{"compound": "ordered In₀.₅Ga₀.₂₅Al₀.₂₅As", "space_group": "Cm", "system": "(010) face, slab thickness = 4.2 Å", "method": "PBE", "ionization potential [eV]": 5.3}
{"compound": "ScGe2SbS5", "space_group": "P3m1", "system": "sheet, 1 layer", "method": "r2SCAN", "remark": "doubtful: it includes the strain energy of another functional's geometry", "energy of formation [eV per atom]": -0.7}
{"compound": "CoFe", "space_group": "P21/m", "system": "(010) surface, 12.0 Å film", "method": "MACE-MPA-0 (machine-learned potential)", "surface energy [J/m²]": 2.4}
{"compound": "Bi₃ScO₄S₂", "space_group": "Amm2", "method": "WC", "remark": "doubtful: it includes the strain energy of another functional's geometry", "energy of mixing from Bi2O2S and Sc2O2S in the I4/mmm structure [meV/atom]": 30.72}
{"compound": "orthorhombic germanium selenide", "system": "nanosheet, N = 2 layers", "method": "LDA", "calculated smallest direct gap [eV]": 1.023, "measured": "GeSe (Pnma): smallest direct gap 1.52 eV (nanostructure, 4 layers, diffuse reflectance)"}
{"compound": "In3Cu5O4", "space_group": "P2", "system": "neutral In vacancy (3-fold site), 24-atom cell, from the pure elements", "method": "PBE", "defect formation energy [eV]": 0.4}
{"compound": "orthorhombic palladium monosilicide", "system": "(010) face, slab thickness = 5.2 Å", "method": "PBEsol", "surface energy [J/m²]": 1.5}
{"compound": "tetrataenite (FeNi)", "system": "(101) face, slab thickness = 6.1 Å", "method": "RPBE", "work function [eV]": 4.6}
{"compound": "yttrium niobate", "space_group": "P2/c", "method": "PBE", "energy of formation [eV per atom]": -3.2}
{"compound": "copper", "space_group": "Fm3̄m", "system": "(111) face, slab thickness = 6.2 Å", "method": "RPBE", "calculated band gap [eV]": 0.0, "measured": "bulk Cu (Fm-3m): band gap 0 eV (a metal, no gap)"}
{"compound": "Al₄CuIr", "space_group": "I422", "method": "vdW-DF-cx", "remark": "doubtful: it includes the strain energy of another functional's geometry", "energy of formation [eV per atom]": -0.4}
{"compound": "MgPbSSe", "space_group": "R3m", "method": "PBEsol", "lattice constant a [Å]": 3.983, "lattice constant c [Å]": 19.98}
{"compound": "PtTe", "space_group": "R-3m", "method": "PBEsol", "density of states within about 0.2 eV of the Fermi level [states/eV per atom]": 0.473, "mean Fermi velocity [10⁵ m/s]": 7.758}
{"compound": "ordered Hf₀.₅Zr₀.₅Br₂Cl₂", "space_group": "P2", "method": "LDA", "remark": "doubtful: it includes the strain energy of another functional's geometry", "energy of mixing from HfZrCl8 and HfZrBr8 in the P2 structure [meV/atom]": 0.982}
{"compound": "InBP2", "space_group": "R3m", "system": "(11-20) surface, 7.2 Å film", "method": "r2SCAN+rVV10", "remark": "doubtful: it includes the strain energy of another functional's geometry", "surface energy [J/m²]": 0.3}
{"compound": "strontium chloride", "system": "thin (010)-oriented layer, roughly 13 Å in thickness, outermost Cl sites occupied by F", "method": "PBEsol", "electron affinity [eV]": 1.4}
{"compound": "HP3-silicon disulfide", "system": "(110) face, slab thickness = 11.4 Å", "method": "PBE", "surface energy [J/m²]": 0.6}
{"compound": "tungsten mononitride", "space_group": "P6₃mc", "system": "(101̄0) face, slab thickness = 7.6 Å", "method": "PET-OMat-S (machine-learned potential)", "surface energy [J/m²]": 1.2}
{"compound": "SrPtIn2", "space_group": "Cmcm", "system": "(001) surface, 16.0 Å film", "method": "PBEsol", "remark": "doubtful: it includes the strain energy of another functional's geometry", "surface energy [J/m²]": 1.1}
{"compound": "Zn₅MgO₆", "space_group": "R3", "system": "neutral O vacancy (site 3 of 4), supercell size: 24 atoms", "method": "PBE0@PBE", "calculated widest gap near the Fermi level [eV]": 2.956, "calculated gap between filled and empty levels [eV]": 2.956}
{"compound": "Al₄ZnPd", "space_group": "I422", "system": "(100) face, slab thickness = 12.4 Å", "method": "PBE", "work function [eV]": 4.3}
{"compound": "ordered ZnTe₀.₇₅S₀.₂₅", "space_group": "P4̄3m", "method": "HSE06", "calculated band gap [eV]": 1.9}
{"compound": "Al₄Ti₈CN₃", "space_group": "P3̄m1", "method": "optB88-vdW", "density of states within about 0.4 eV of the Fermi level [states/eV per atom]": 0.451}
{"compound": "InSc₂N₃", "space_group": "P2₁/m", "system": "(100) face, slab thickness = 5.5 Å", "method": "PBEsol", "mean distance to the nearest neighbour [Å]": 2.092, "distance between the film's outermost nuclei [Å]": 4.178, "shortest distance between two atoms [Å]": 2.016}